Calculated properties

Within GFN1-xTB (tight binding), monoclinic NbSi3C2Ge2 (Cm) (remark: without LO-TO splitting) is found to have a top zone-centre optical mode of 820 1/cm.
In the lab, unstrained ZnTe (zinc blende, F-43m) shows a highest zone-centre phonon of 177 cm⁻¹ (single crystal, 300 K, off-resonance Raman). Within DFT-PBEsol, cubic zinc telluride (+2.4% biaxial strain in the (001) plane, other dimensions held) (remark: without LO-TO splitting) is found to have a top zone-centre optical mode of 166 1/cm.
CsCl-type ruthenium monoaluminide was studied in DFT (LDA) (remark: without LO-TO splitting), where its top zone-centre optical mode equals 326 1/cm.
Within PET-OMAD-S (machine-learned potential), BaCaTi2O6 (Fm-3m) (+1% biaxial strain in the (110) plane) (remark: without LO-TO splitting) is found to have a top zone-centre optical mode of 783 1/cm.
Within DFT-PBEsol, rock-salt tin monophosphide (remark: without LO-TO splitting) is found to have a top zone-centre optical mode of 140 1/cm.
InCu3O2 (R-3m) (at 10 GPa) was studied in PET-OMAD-S (machine-learned potential) (remark: without LO-TO splitting), where its top zone-centre optical mode equals 610 1/cm.
NbSTe (P-6m2) was studied in rVV10 (remark: without LO-TO splitting), where its top zone-centre optical mode equals 351 1/cm.
Within DFT-PBEsol, rhombohedral AlYN2 (R3m) (remark: without LO-TO splitting) is found to have a top zone-centre optical mode of 706 1/cm.
Experimentally, ScN (Fm-3m) has a highest zone-centre phonon of 340.7 cm⁻¹ (film, spectroscopic ellipsometry). hexagonal ScN (scandium(III) nitride) (P6_3mc) (on the lattice of InN) was studied in DFT (LDA) (remark: without LO-TO splitting), where its top zone-centre optical mode equals 535 1/cm.
cubic SnHf3 (Fm-3m) was studied in DFT-PBEsol (remark: without LO-TO splitting), where its top zone-centre optical mode equals 161 1/cm.
tetragonal FeLa2O4 (I4/mmm) was studied in PET-OMat-S (machine-learned potential) (remark: without LO-TO splitting), where its top zone-centre optical mode equals 673 1/cm.
tetragonal SnZrPb2O6 (I4mm) was studied in SevenNet-l3i5 (machine-learned potential) (remark: without LO-TO splitting), where its top zone-centre optical mode equals 745 1/cm.